Computed values

- MgK$_{6}$Te$_{4}$ [No. 186]: PBE volume per atom 41.4 Å³/atom
- ordered Ga$_{0.5}$Al$_{0.5}$P [No. 115]: PBE volume per atom 20.9 Å³/atom
- ordered GeS$_{0.75}$Te$_{0.25}$ [No. 166]: PET-OMAD-S (machine-learned potential) volume per atom 20.6 Å³/atom
- Pd$_{2}$LaGe$_{2}$ [No. 139]: PBEsol volume per atom 18.9 Å³/atom
- ordered Ga$_{0.5}$Al$_{1.5}$O$_{3}$ [No. 146], -2% strain applied along the [11$\bar{2}$0] axis: PBEsol volume per atom 8.8 Å³/atom
- NbV4C3 [P63/mmc], at 5 GPa: r2SCAN volume per atom 10.7 Å³/atom
- Sn$_{9}$Ni$_{7}$Sr$_{4}$ [No. 115]: PBE volume per atom 22.1 Å³/atom
- silicon dioxide [No. 182], -0.75% isotropic strain within the (11$\bar{2}$0) plane: r2SCAN volume per atom 15.5 Å³/atom [measured: unstrained SiO2 (P3221): volume 12.55 Å³/atom (diffraction)]